First-principles data

| Formula | Symmetry | Case | Method | Remark | Result | experiment |
|---|---|---|---|---|---|---|
| tetragonal TlInTe2 | - | under +3% shear between [100] and [001] | PBE | - | mean distance to the nearest neighbour 3.054 Å; shortest distance from Te to its first shell of neighbours 2.859 Å; longest distance from Te to its first shell of neighbours 2.862 Å | - |
| BaSb2O6 | P-31m, #162 | - | PBEsol | - | lowest optical phonon at the zone centre (negative if imaginary) 92.71 cm⁻¹; mean electronic relative permittivity 3.474; long-wavelength refractive index (mean over directions) 1.864; birefringence (extraordinary less ordinary index) -0.144 | - |
| RhTe | P6_3/mmc, #194 | - | PBEsol | - | resistivity times mean free path, ρλ (along c) 7.861 10⁻¹⁶ Ω m² | - |
| Zn3AsSb | Pm-3m, #221 | - | AM05 | - | theoretical band gap 0.00 eV | - |
| SnZrGe2Se8 | Pmm2, #25 | - | r²SCAN | - | theoretical band gap 0.00 eV | - |
| BiSbSeTe2 | - | 2D sheet, uniaxial strain εyy = +1.6%, y in-plane and ⊥ shortest lattice vector | HSE06@PBE | doubtful | electron affinity 4.51 eV | - |
| Zn3SSeTe | Imm2 | - | LDA | - | volume 22.8 Å³/atom | - |
| SiGe | P-6m2, #187 | -1.6% uniaxial deformation along [11-20] | PET-OMat-S (machine-learned potential) | without LO-TO splitting | highest zone-center phonon 484 cm-1 | Si0.5Ge0.5 (diamond-type random alloy, Fd-3m): highest zone-centre phonon 490 cm⁻¹ (film, 300 K, Raman scattering) |